First-principles data

PbBeSTe [#160] (+1.2% uniaxial strain parallel to [11$\bar{2}$0]) was studied in vdW-DF-cx (remark: doubtful), where its density of states within about 0.2 eV of the Fermi level equals 0.260 states/eV per atom.

Within PBE+D3(BJ), NbWS2Se2 [Pm] (+1.5% uniaxial strain along [010], other dimensions held) is found to have a mean distance to the nearest neighbour of 2.476 Å, a shortest distance from S to its first shell of neighbours of 2.420 Å and a longest distance from S to its first shell of neighbours of 2.446 Å.

Within LDA, Ni$_{5}$Pd$_{2}$ [#166] (FM ordering) (remark: doubtful: it includes the strain energy of another functional's geometry) is found to have a formation energy of 0.1 eV per atom.

hexagonal Al1 Ga1 In2 O6 [#187] was studied in SCAN (remark: doubtful), where its hole mass (harmonic mean over directions) equals 1.905 m_e.

Mn2PCl [Cm] was studied in r2SCAN, where its density of states within about 0.4 eV of the Fermi level equals 0.412 states/eV per atom and its largest spin moment on one atom equals 3.576 μB.

Within PBE, a nanosheet of MoS$_{2}$ (uniaxial ε = -1.5% along the shortest lattice translation) is found to have a calculated smallest direct gap of 1.734 eV.

Within PBE+rVV10L, lonsdaleite Ge ((0001) in-plane biaxial strain of -3%) is found to have a volume of 23 Å³ per atom. When unstrained Ge (Fd-3m) is measured, the volume is 22.64 Å³/atom (298 K, diffraction).

Within PBE0@PBE, Mg$_{2}$CsRbF$_{6}$ [#123] is found to have a calculated smallest direct gap of 10.12 eV.

BiCsF$_{6}$ [#148] ([1$\bar{1}$00], [0001] shear strain component = +1.8%) was studied in PBE (remark: doubtful: the differences between the cells may be largely numerical noise or rounding), where its mean electron effective mass equals 1.34 electron masses.

Within rev-vdW-DF2, GeBiSbS$_{4}$ [#160] ((0001) in-plane biaxial strain of +2%) is found to have a lattice constant a of 3.990 Å, a lattice constant c of 36.90 Å, a density of 5.205 g/cm³, a mean distance to the nearest neighbour of 2.711 Å, a shortest distance from Bi to its first shell of neighbours of 2.767 Å and a longest distance from Bi to its first shell of neighbours of 2.935 Å.

PtCoFe [#107] was studied in PBE, where its mean Fermi velocity equals 3.105 10⁵ m/s, its spin polarisation near the Fermi level equals -64.97 % and its largest spin moment on one atom equals 2.871 μB.

Mo$_{2}$WNb$_{2}$ [#139] (-4.5% uniaxial strain parallel to [100]) was studied in PBE, where its lattice constant c equals 16.39 Å, its density equals 11.43 g/cm³, its mean distance to the nearest neighbour equals 2.751 Å, its shortest distance from Nb to its first shell of neighbours equals 2.765 Å, its longest distance from Nb to its first shell of neighbours equals 3.382 Å and its mean transverse strain equals 1.245 %.